Computed values

We ran PET-OMat, harmonic, on a structure that the potential relaxed and DFT didn't on Pd2EuSi2 in I4/mmm, no. 139 (remark: without LO-TO splitting) and found that its highest Γ-point phonon frequency is 364 cm⁻¹. In the lab, it shows a highest zone-centre phonon of 339 cm⁻¹ (tetragonal ThCr2Si2-type, single crystal, 300 K, Raman scattering). We ran r2SCAN+rVV10 on alpha-Cr2O3 (remark: without LO-TO splitting) and found that its highest Γ-point phonon frequency is 680 cm⁻¹. We ran PBEsol, harmonic, on the crystal relaxed again in that on zinc-blende InAs in F-43m, no. 216 (remark: without LO-TO splitting) and found that its highest Γ-point phonon frequency is 209 cm⁻¹. Measurements on it find a highest zone-centre phonon of 216.3 cm⁻¹ (Raman line scan). When orthorhombic PdSe2 is calculated with PET-OMat, harmonic, on a structure that the potential relaxed and DFT didn't (remark: without LO-TO splitting), the highest Γ-point phonon frequency is 254 cm⁻¹. In the lab, it shows a highest zone-centre phonon of 271.5 cm⁻¹ (orthorhombic puckered pentagonal layered, 300 K, Raman). When InTi2C MAX phase is calculated with optB88-vdW (remark: without LO-TO splitting), the highest Γ-point phonon frequency is 622 cm⁻¹. We ran vdW-DF-cx on wurtzite AlN (remark: without LO-TO splitting) and found that its highest Γ-point phonon frequency is 715 cm⁻¹. As measured, AlN (F-43m) has a highest zone-centre phonon of 646 cm⁻¹ (film, infrared spectroscopic ellipsometry). We ran PET-OMAD, harmonic, on a structure that the potential relaxed and DFT didn't on rock-salt SrO in Fm-3m (remark: without LO-TO splitting) and found that its highest Γ-point phonon frequency is 196 cm⁻¹. In experiments on it, the highest zone-centre phonon is 224.2 cm⁻¹ (TO mode). When zinc-blende AlAs in F-43m is calculated with r2SCAN+rVV10 (remark: without LO-TO splitting), the highest Γ-point phonon frequency is 360 cm⁻¹. In experiments on it, the highest zone-centre phonon is 363 cm⁻¹ (zinc blende, Raman).